Formula & Symmetry & Functional & Remark & Result & observed \\
\hline
inverse spinel diiron nickel tetraoxide & Imma & revPBE+D3 & D3 may have made this false & total magnetic moment per atom 0.3 Bohr magnetons per atom & NiFe2O4 (spinel, Fd-3m): saturation moment per atom = 0.329 μB (low temperature) \\
Cu$_{2}$ZnSiS$_{4}$ (CZSiS) & Pmn2$_{1}$ & PBE0 & - & formation energy per atom -0.7 eV per atom & - \\
marcasite-type osmium diantimonide & - & revPBE & - & calculated E$_{g}$ 0.4 eV & band gap = 0.2 eV \\
C15 GdPt$_{2}$ & - & vdW-DF2 & - & cell volume per atom 21 A^3/atom & volume = 18.54 Å³/atom (diffraction) \\
Ta4AlC3 & P63/mmc & vdW-DF-cx & - & B$_{0}$ 247 GPa & bulk modulus = 260 GPa \\
orthorhombic gadolinium ferrite & - & r2SCAN+U, Reuss's bound at 300 K & - & B$_{0}$ 183 GPa & bulk modulus = 182.9 GPa (orthorhombic perovskite, single crystal, high-pressure single-crystal X-ray diffraction) \\
WOCl$_{4}$ (tungsten tetrachloride oxide) & I4 & SCAN & - & calculated E$_{g}$ 2.1 eV & - \\
CsCl-type thallium monobromide & - & rVV10 & - & B$_{0}$ 27 GPa & bulk modulus = 22.5 GPa (298 K, adiabatic) \\
rock-salt europium sulphide & Fm-3m & DFT (r2SCAN) & without LO-TO splitting & maximum zone-center phonon frequency (no LO-TO splitting) 196 cm⁻¹ & zone-centre TO phonon = 186.5 cm⁻¹ (cubic, 2 K, IR measurement) \\
KSb & P21/c & PBE0 & - & calculated E$_{g}$ 1.8 eV & band gap = 0.9 eV \\
Sr$_{2}$Si$_{5}$N$_{8}$ & Pmn2$_{1}$ & RPBE & - & cell volume per atom 13 A^3/atom & - \\
Ca(OH)$_{2}$ (calcium dihydroxide) & P-3m1 & r2SCAN+D3 & the highest polar mode's & TO phonon wavenumber at the Brillouin zone centre 3805 cm⁻¹ & - \\
GdCd$_{4}$O(BO$_{3}$)$_{3}$ & Cm & rVV10 & - & formation energy per atom -2.2 eV per atom & - \\
BaCuTeF & P4/nmm & DFT-PBEsol & - & lattice parameter along the a axis 4.362 Å; c-axis lattice parameter 9.274 Å & a = 4.43, c = 9.371 Å (cell quoted from ICSD entry 245624) \\
α-molybdic anhydride & - & B3LYP & it relaxed far from the starting structure & formation energy per atom -2.1 eV per atom & formation enthalpy = -745.3 kJ/mol (298 K, Kubaschewski thermochemical tables) \\
orthorhombic germanium disulphide & Fdd2 & DFT (r2SCAN) & - & lattice parameter along the a axis 11.637 Å; b 22.697 Å; c-axis lattice parameter 7.318 Å & a = 11.66, b = 22.34, c = 6.86 Å (diffraction, on the paper's own axes) \\